With r2SCAN, we obtain for Ca3Cu2Si2 (Immm) a volume of 22.4 Å^3/atom.
Calculations on TaCu3Po2Te2 (Cmm2) with r²SCAN+D4 yield a volume of 26.8 Å^3/atom.
Calculations on Ca3Mg4Si4 (Pm) with r2SCAN yield a volume of 24.2 Å^3/atom.
With BEEF-vdW, we obtain for orthorhombic Ga2NiCe (Cmmm, no. 65) a volume of 19.6 Å^3/atom.
With r2SCAN, we obtain for Ba2CaPd2 (P4/mbm) a volume of 31.6 Å^3/atom.
Calculations on trigonal Cu2CaS2 (P-3m1, no. 164) with r2SCAN yield a volume of 17.1 Å^3/atom.
With r²SCAN+rVV10, we obtain for CsMgPt5Bi2 (Amm2) a volume of 23.7 Å^3/atom.
With r²SCAN+rVV10, we obtain for monoclinic ReTaO6 (C2/m, no. 12) a volume of 13.0 Å^3/atom.
With r2SCAN, we obtain for W2NiB2 (Immm) a volume of 10.2 Å^3/atom.
Calculations on BaHF (Pnma) with vdW-DF-cx yield a volume of 18.3 Å^3/atom.
With r2SCAN, we obtain for hexagonal Ni2Lu2I (P63/mmc, no. 194) a volume of 22.2 Å^3/atom.
Calculations on VP (Fm-3m) with r²SCAN+rVV10 yield a volume of 14.5 Å^3/atom. Experimentally, VP (P63/mmc) has a volume of 13.62 Å³/atom (diffraction).